DFT results

ordered Ga2Se1.5Te1.5(0 1 0) (Cm), 6.1 Å slab; r2SCAN meta-GGA; theoretical band gap 1.7 eV
CuPt-ordered InP0.5As0.5; DFT-LDA; theoretical band gap 0.0 eV
scandium gallium telluride Sc5GaTe4 (I4/m); HSE06 hybrid DFT; theoretical band gap 0.0 eV
Al3PAs2 (I-4m2); GW (G0W0@PBEsol); theoretical band gap 1.9 eV
Sr2Sc2O5 (C2/m); HISS; theoretical band gap 6.0 eV
TiSi2-type RuAl2(0 0 1), 11.0 Å slab; HSE12s; theoretical band gap 0.0 eV; vs measured: bulk RuAl2 (Fddd): band gap = 0.3 eV (polycrystal, 95% dense, Arrhenius fit of resistivity above 500 K)
Zr2NbAg, (110) film, about 7 Å thick, with Li for the outermost Ag; rMS-RPBEl; theoretical band gap 0.0 eV
Mo3WCo2Ni8Cu2 (I4/mmm); PBEsol+DMFT; theoretical band gap 0.0 eV
zirconium selenide Zr3Se2 (I4/mmm); HSE06 hybrid DFT; theoretical band gap 0.0 eV
Sr-Au-Ag compound SrAu2Ag2 (I4/mmm), (1 0 0) facet, 6.2 Å slab; HSE06 hybrid DFT; theoretical band gap 0.0 eV
Nb-W-Mo compound Nb3W4Mo (P4mm), (1 1 0) facet, 11.2 Å slab; GGA-PBEsol; theoretical band gap 0.0 eV
La2InGe (Amm2), (010) surface, 6.9 Å film; r²SCAN+D3(BJ)-ATM; theoretical band gap 0.0 eV
AgHS (Aem2), sheet, 2 layers; MGGAC; theoretical band gap 2.1 eV
WVO4 (Pbcn), (010) surface, 16.6 Å film; GGA-PBEsol (remark: not the ground state); theoretical band gap 0.0 eV
Si3Ge2Sn (I-4m2), (100) surface, 6.0 Å film, hydrogen-capped; HISS; theoretical band gap 1.9 eV
Ta-W-Mo compound Ta6WMo5 (Immm), (0 0 1) facet, 13.5 Å slab; r2SCAN meta-GGA; theoretical band gap 0.0 eV